{"formula": "ordered W0.75Mo0.25Se2", "sg": "Pmm2", "case": "+2.4% uniaxial strain along [010]", "xc": "PBE", "theoretical direct band gap [eV]": 1.208}
{"formula": "zincblende CuBr", "case": "+2% biaxial strain in the (001) plane", "experimental value": "unstrained CuBr (F-43m): volume 23.03 Å³/atom (diffraction)", "xc": "r2SCAN", "atomic volume [Å³ per atom]": 23.1}
{"formula": "Hg4SSe2Te", "sg": "Cm", "xc": "PBEsol", "ΔHf [eV atom⁻¹]": -0.10}
{"formula": "Al2SnO5", "sg": "P-1", "case": "-1.6% biaxial strain in the (001) plane", "xc": "PBE", "energy relative to the unstrained structure [meV/atom]": 4.106, "avg. in-plane stress (+ = tension) [GPa]": -3.608}
{"formula": "In2GaAlO6", "sg": "P-6m2", "case": "-1% biaxial strain in the (11-20) plane", "xc": "rSCAN", "remark": "doubtful", "hole conductivity effective mass (directional harmonic mean) [m_0]": 1.859}
{"formula": "SrCaHf2O6", "sg": "Imm2", "xc": "TASK", "theoretical direct band gap [eV]": 5.590}
{"formula": "ScAu2FeO4", "sg": "C2/m", "case": "-1% biaxial strain in the (001) plane", "xc": "SevenNet-0 (machine-learned potential)", "energy relative to the unstrained structure [meV/atom]": 1.741, "avg. in-plane stress (+ = tension) [GPa]": -2.047}
{"formula": "cubic Sc2O3", "sg": "Ia-3", "experimental value": "band gap 6.3 eV (bixbyite)", "xc": "PBE0", "theoretical direct band gap [eV]": 6.480}
{"formula": "AsSbSTe2", "case": "sheet", "xc": "PBE", "theoretical direct band gap [eV]": 0.970}
{"formula": "Hf2SnSiO8", "sg": "I-4m2", "case": "+2% biaxial strain in the (001) plane", "xc": "MACE-MPA-0 (machine-learned potential)", "atomic volume [Å³ per atom]": 12.6}
{"formula": "Cd4SSe2Te", "sg": "Pmm2", "case": "+2% uniaxial strain along [010]", "xc": "HSE06", "theoretical band gap [eV]": 1.14}
{"formula": "ordered Sn0.75Ge0.25O", "sg": "C2/m", "case": "+3% uniaxial strain along [001]", "xc": "PBEsol", "remark": "doubtful: the gap is so narrow that the bands may be inverted", "electron effective mass m* [m_0]": 0.30}
{"formula": "Li2TaNbO6", "sg": "P4/m", "xc": "PBEsol", "electron effective mass m* [m_0]": 0.44}
{"formula": "H2NiO2", "sg": "P-3m1", "experimental value": "a = 3.12 Å (beta, layered brucite type), density 3.94 g/cm³ (X-ray)", "xc": "rVV10", "cell length a [Å]": 3.178, "cell parameter along the c axis [Å]": 4.483, "volumetric mass density [g/cc]": 3.926, "mean NN distance [Å]": 1.201}
{"formula": "cubic SrTiO3", "sg": "Pm-3m", "experimental value": "electron mass 1.5 mₑ (a cyclotron mass, at a low temperature, by quantum oscillations, on electron-doped single crystals)", "xc": "rev-vdW-DF2", "electron effective mass m* [m_0]": 0.55}
{"formula": "La8N4S3Se3", "sg": "Pm", "case": "-0.75% biaxial strain in the (001) plane", "xc": "HSE06@PBE", "theoretical direct band gap [eV]": 2.413}